Compound & Symmetry & Theory & Volume per atom [Å3/atom] & experiment \\
\hline
Rb2Hg3F9 & #65 & r2SCAN & 18.9 & - \\
CuGeTeCl & #156 & r2SCAN & 25.3 & - \\
Na4CuO4 & #2 & r2SCAN & 13.4 & - \\
ZrTaOs2Ir4 & I4/mmm & PBE & 15.4 & - \\
GdCrRuB6 & #44 & r2SCAN & 9.6 & - \\
RbKTe & #194 & r2SCAN & 39.9 & - \\
SrBiS2F & #129 & r2SCAN+rVV10 & 22.6 & volume = 22.98 Å³/atom (300 K, diffraction) \\
double perovskite LiLa2SbO6 & - & r2SCANh & 12.8 & volume = 12.81 Å³/atom (diffraction) \\
KNi2Te3 & #166 & PBE & 28.7 & - \\
C & R-3m & r2SCAN+rVV10 & 9.0 & C (Fd-3m): volume = 5.67 Å³/atom (diffraction) \\
Li4Mn2(CN2)N2 & #139 & r2SCAN & 10.7 & - \\
Lu4B2O9 & P21/c & r2SCAN & 11.3 & - \\
Rb3Yb2H7 & I4/mmm & PBE & 20.2 & - \\
Mn3FeSi6 & #3 & r2SCAN & 12.6 & - \\
CsRbI2 & R-3m & r2SCAN & 54.7 & - \\
NiTcF6 & I4/m & r2SCAN+U & 14.3 & - \\
Bi2MgTe4 & R-3m & r2SCAN+rVV10 & 32.6 & - \\
Ca4Au3In & #229 & r2SCAN & 24.6 & - \\
CuMnSeBr & #129 & PBE & 26.5 & - \\
MnFeCo2 & #123 & r2SCAN & 11.5 & - \\
WReCo3Ni3 & P-6m2 & r2SCAN & 11.5 & - \\
Cs3CoFeO5 & #6 & r2SCAN+U & 21.8 & - \\
Ca3CoNi7Cu & R3m & r2SCAN & 14.4 & - \\
Bi2TiO5 & #107 & r2SCAN+rVV10 & 16.8 & - \\
half-Heusler MgCuBi & - & r2SCAN+rVV10 & 21.2 & - \\
Cs2(ClO4)2·H2O & #1 & r2SCAN+rVV10 & 16.2 & - \\
TlCr(SO4)2 & #12 & r2SCAN+U & 14.2 & - \\
SbTeI & #156 & r2SCAN+rVV10 & 36.4 & SbTeI (C2/m): volume = 34.63 Å³/atom (diffraction) \\
Na11Ni5O16 & #8 & r2SCAN+U & 10.2 & - \\
BaAlBO4 & #82 & r2SCAN & 13.5 & - \\
Li2Fe3Ni9SiP6 & #174 & r2SCAN & 11.7 & - \\
Na2PdSb2 & #63 & LDA & 24.2 & - \\